DFT results

[r2SCANh] stannite Cu2HgGeS4 (I-42m), Pb substituting for Hg, 1 in 4: calculated largest gap near EF = 0.669 eV, calculated energy of the lowest unoccupied state relative to the highest occupied state = 0.669 eV [experiment: undoped Cu2HgGeS4 (high-temperature orthorhombic, Pmn21): band gap = 1.6 eV]
[evGW@r2SCAN] Na2ScCrSe4 (P2/m): calculated largest gap near EF = 2.500 eV, calculated energy of the lowest unoccupied state relative to the highest occupied state = 2.500 eV
[AM05] Mn3WO6 (R3): calculated largest gap near EF = 1.116 eV, calculated energy of the lowest unoccupied state relative to the highest occupied state = 1.116 eV
[HISS] thortveitite-type indium disilicate, indium-site gallium, substituted fraction x = 1/8: calculated largest gap near EF = 6.000 eV, calculated energy of the lowest unoccupied state relative to the highest occupied state = 6.000 eV
[HSE06] Fr2Tl3I5 (C2/m), neutral thallium-site vacancy (6-fold site), 30 atoms/cell: calculated largest gap near EF = 3.410 eV, calculated energy of the lowest unoccupied state relative to the highest occupied state = 0.000 eV
[r2SCANh] In4Ga4Se7Te (Pm): calculated largest gap near EF = 1.392 eV, calculated energy of the lowest unoccupied state relative to the highest occupied state = 1.392 eV
[HSE06] GeSi11 (R3), neutral hydrogen interstitial defect, 48 atoms/cell: calculated largest gap near EF = 0.455 eV, calculated energy of the lowest unoccupied state relative to the highest occupied state = 0.087 eV, highest spin magnetic moment among all atomic sites = 0.049 Bohr magnetons
[HSE06] Zn2PN3 (Cmc2_1), zinc-site lead, substituted fraction x = 1/12: calculated largest gap near EF = 2.894 eV, calculated energy of the lowest unoccupied state relative to the highest occupied state = 2.894 eV [experiment: undoped Zn2PN3 (Cmc21): band gap = 4.2 eV (powder, N K-edge X-ray emission and absorption spectroscopy)]
[r2SCAN+D3(BJ)-ATM] Y2Sc3In3N8 (Cmm2), O substituting for N (next to 1 In, 3 Sc and 2 Y), 1 in 16: calculated largest gap near EF = 1.799 eV, calculated energy of the lowest unoccupied state relative to the highest occupied state = 0.000 eV
[HSE06] InGaB2P4 (Amm2): calculated largest gap near EF = 0.819 eV, calculated energy of the lowest unoccupied state relative to the highest occupied state = 0.819 eV
[r2SCAN] cobalt phosphoselenide (CoPSe) (Pca2_1), phosphorus-site arsenic, substituted fraction x = 1/8: calculated largest gap near EF = 1.035 eV, calculated energy of the lowest unoccupied state relative to the highest occupied state = 1.035 eV
[HSE06] HgZn5S3Se3 (Pmm2): calculated largest gap near EF = 1.816 eV, calculated energy of the lowest unoccupied state relative to the highest occupied state = 1.816 eV
[HSE12s] AgTl2AsSe4 (P1): calculated largest gap near EF = 1.508 eV, calculated energy of the lowest unoccupied state relative to the highest occupied state = 1.508 eV
[DD-r2SCANH] MgCd2Zn3Te6 (Pm), neutral tellurium-site vacancy (site 4 of 6), 24 atoms/cell: calculated largest gap near EF = 2.069 eV, calculated energy of the lowest unoccupied state relative to the highest occupied state = 2.069 eV
[HSE06] 6H-zinc sulphide: calculated largest gap near EF = 3.315 eV, calculated energy of the lowest unoccupied state relative to the highest occupied state = 3.315 eV [experiment: band gap = 3.84 eV (6H)]
[HSE06] La3CuSiS7 (P6_3), sulfur-site chlorine (site 3 of 3), substituted fraction x = 1/28: calculated largest gap near EF = 2.597 eV, calculated energy of the lowest unoccupied state relative to the highest occupied state = 0.000 eV
[LDA] NaLiBa2H6 (P4/mmm), sodium-site magnesium, substituted fraction x = 1/4: calculated largest gap near EF = 1.839 eV, calculated energy of the lowest unoccupied state relative to the highest occupied state = 0.000 eV
[HSE06] calcium metavanadate (CaV2O6) (C2/m): calculated largest gap near EF = 4.589 eV, calculated energy of the lowest unoccupied state relative to the highest occupied state = 4.589 eV
[HISS+SOC] Pb7S5Se2 (C2/m), lead-site tin (site 4 of 4), substituted fraction x = 1/21 (remark: doubtful: the cells may differ in a second way, such as a distortion that only some of them made, so their differences needn't come from the stated change): calculated largest gap near EF = 0.713 eV, calculated energy of the lowest unoccupied state relative to the highest occupied state = 0.713 eV
[HSE06] chalcopyrite magnesium germanium phosphide: calculated largest gap near EF = 2.125 eV, calculated energy of the lowest unoccupied state relative to the highest occupied state = 2.125 eV [experiment: MgGeP2 (sphalerite, F-43m): band gap = 2.0 eV]
[evGW0@r2SCAN] W4STe7 (Pm): calculated largest gap near EF = 1.026 eV, calculated energy of the lowest unoccupied state relative to the highest occupied state = 1.026 eV
[PBEsol0] wurtzite cadmium telluride (P6_3mc), cadmium-site cobalt, substituted fraction x = 1/18 (remark: doubtful: the step to a band edge, which was taken from another method's bands, may not hold here): calculated largest gap near EF = 2.079 eV, calculated energy of the lowest unoccupied state relative to the highest occupied state = 2.079 eV [experiment: CdTe (P63mc): band gap = 1.47 eV (film, UV-Vis absorption)]
[LDA+U] cadmium indate (CdIn2O4) (I4_1/amd), indium-site gadolinium, substituted fraction x = 1/8: calculated largest gap near EF = 1.032 eV, calculated energy of the lowest unoccupied state relative to the highest occupied state = 1.032 eV
[HSE06] gahnite (zinc aluminate), zinc-site cobalt, substituted fraction x = 1/4: calculated largest gap near EF = 4.870 eV, calculated energy of the lowest unoccupied state relative to the highest occupied state = 4.870 eV, total magnetic moment per cell = 3 Bohr magnetons, highest spin magnetic moment among all atomic sites = 2.598 Bohr magnetons
[CAM-B3LYP] TlMo2O2Cl7 (P-1), neutral Tl-on-Mo antisite (5-fold site), 24-atom cell (remark: doubtful): calculated largest gap near EF = 3.780 eV, calculated energy of the lowest unoccupied state relative to the highest occupied state = 3.780 eV, total magnetic moment per cell = 1 Bohr magnetons, highest spin magnetic moment among all atomic sites = 0.860 Bohr magnetons
[HSE06] HgZn2Se3 (P3m1): calculated largest gap near EF = 0.797 eV, calculated energy of the lowest unoccupied state relative to the highest occupied state = 0.797 eV
[HSE06] Ba2CdSb2 (Cmc2_1), neutral native barium interstitial, 30 atoms/cell: calculated largest gap near EF = 0.861 eV
[PBEsol] RbNbAsO5Cl (P4/nmm), niobium-site tantalum, substituted fraction x = 1/4: calculated largest gap near EF = 3.296 eV, calculated energy of the lowest unoccupied state relative to the highest occupied state = 3.296 eV
[HSE06] Mg2Si (Fm-3m), neutral Si vacancy, 48-atom cell (remark: doubtful: a hybrid seldom loses a moment, so this one has probably kept a false state from its start): calculated largest gap near EF = 0.706 eV, calculated energy of the lowest unoccupied state relative to the highest occupied state = 0.000 eV, total magnetic moment per cell = 0.000 Bohr magnetons, highest spin magnetic moment among all atomic sites = 0.000 Bohr magnetons [experiment: undoped Mg2Si (Fm-3m): band gap = 0.77 eV (extrapolated to 0 K)]
[SG4] GeAl2O4 (Ama2), neutral native oxygen interstitial, 42 atoms/cell: calculated largest gap near EF = 3.767 eV, calculated energy of the lowest unoccupied state relative to the highest occupied state = 3.767 eV
[HSE06] In4Ga3Sb7 (Imm2), indium-site titanium (site 1 of 4), substituted fraction x = 1/8: calculated largest gap near EF = 0.465 eV, calculated energy of the lowest unoccupied state relative to the highest occupied state = 0.465 eV, total magnetic moment per cell = 1 Bohr magnetons, highest spin magnetic moment among all atomic sites = 1.003 Bohr magnetons
[HSE06] A-type yttria (P-3m1), oxygen-site hydrogen (6-fold site), 5.56% H-doped: calculated largest gap near EF = 5.080 eV, calculated energy of the lowest unoccupied state relative to the highest occupied state = 0.000 eV [experiment: undoped Y2O3 (Ia-3): band gap = 5.6 eV (approximate value)]